HSE06 gives CsCuSe (Cmcm, orthorhombic) a calculated energy gap of 2.78 eV.

PBEsol+DMFT predicts that OP₂TiZr (C2/m, monoclinic) has a calculated energy gap of 0.00 eV.

OFR2 gives Z-phase CrNNb (+1% strain applied along the [001] axis) a calculated energy gap of 0.00 eV.

r2SCANh gives O₄ScY (Cm, monoclinic) ((010)-plane biaxial strain: +1%) a calculated energy gap of 5.05 eV.

PBEsol predicts that Au₂PtZn (I4/mmm, tetragonal) has a calculated energy gap of 0.00 eV.

AK13 gives ordered Sc₀.₇₅In₀.₂₅N (I4/mmm, tetragonal) (external pressure of 3 GPa) a calculated energy gap of 1.22 eV.

HISS predicts that MgCd6Se6Te (R3m) has a calculated energy gap of 1.75 eV.

optB86b-vdW gives CrIr₃ (Pm3̄m, cubic) (+1% strain applied along the [111] axis) a calculated energy gap of 0.00 eV.

HSE06 predicts that orthorhombic GeNi (Pnma, orthorhombic) (ε_biax = +1.6% in the (010) plane, all other strains zero) has a calculated energy gap of 0.00 eV.

HSE06 predicts that SiVW (I4mm, tetragonal) has a calculated energy gap of 0.00 eV.

HISS+SOC gives AgO₃Sb (C2/m, monoclinic) a calculated energy gap of 2.86 eV. When AgO3Sb (phase not stated) is measured, the band gap is 2.3 eV.

HISS gives Na2ZnSnSTe3 (Cm) (on the lattice of Ag2ZnSnSTe3) a calculated energy gap of 1.62 eV.

HSE06 predicts that InAgAs2 (P2/m) (remark: doubtful: it relaxed to a cell whose proportions differ from the given one's by over 8%) has a calculated energy gap of 0.00 eV.

r2SCAN0 gives N₂SiZn (P3m1, trigonal) (external pressure of 6 GPa) a calculated energy gap of 3.24 eV.

HSE06 predicts that Ba2CN2O (R-3m) (on the lattice of Sr2CN2O) has a calculated energy gap of 3.77 eV.

LDA gives IrSi (P4/nmm, tetragonal) a calculated energy gap of 0.00 eV.

HSE06 predicts that Ag₃BiTe₄ (I4/mmm, tetragonal) (lattice fixed to that of In₃BiTe₄) has a calculated energy gap of 0.00 eV.

BEEF-vdW gives NaPbSb (F-43m) a calculated energy gap of 0.00 eV.

LDA predicts that Cl₄SeTe₃Zr₂ (Cm, monoclinic) (under +1.5% shear between [100] and [010]) has a calculated energy gap of 0.92 eV.

LDA gives GaSnYZn (Pmmm, orthorhombic) a calculated energy gap of 0.00 eV.

HSE06 predicts that CrV₄ (R3̄m, rhombohedral) (external pressure of 12 GPa) has a calculated energy gap of 0.00 eV.

HSE06 predicts that InZn₂ (I4/mmm, tetragonal) has a calculated energy gap of 0.00 eV.

LDA gives ordered Mg₀.₂₅Cd₀.₅Hg₀.₂₅S (Amm2, orthorhombic) a calculated energy gap of 0.69 eV.

MS-PBEl gives CdGa₂Ti (P4/mmm, tetragonal) a calculated energy gap of 0.00 eV.

HSE06 predicts that Ga₃Ge₂O₁₄SbSr₃ (P321, trigonal) ((0001)-plane biaxial strain: -1.5%) has a calculated energy gap of 5.13 eV.

HISS predicts that ZrSi2-type Ge₂Hf (ε_biax = +1.5% in the (001) plane, all other strains zero) has a calculated energy gap of 0.00 eV. Measurements on unstrained Ge2Hf (Cmcm) find a band gap of 0 eV (a metal, no gap).

HSE06 predicts that AsNbSi (P4/nmm, tetragonal) ((110)-plane biaxial strain: -1%) has a calculated energy gap of 0.00 eV. When unstrained AsNbSi (P4/nmm) is measured, the band gap is 0 eV (a metal, no gap).

AM05 predicts that Nb2Cr3Mo (R-3m) (-0.5% biaxial strain in the (0001) plane) has a calculated energy gap of 0.00 eV.

HSE06+D3(BJ) predicts that HfS₆Sn₃Te₂ (P3m1, trigonal) has a calculated energy gap of 0.00 eV.

r2SCAN predicts that Al₂Mn (P4/mmm, tetragonal) has a calculated energy gap of 0.00 eV.

HISS predicts that Al3In2P4Sb (P1) has a calculated energy gap of 2.36 eV.

HISS gives Cs2Li2PtO4 (C2/m) a calculated energy gap of 3.24 eV.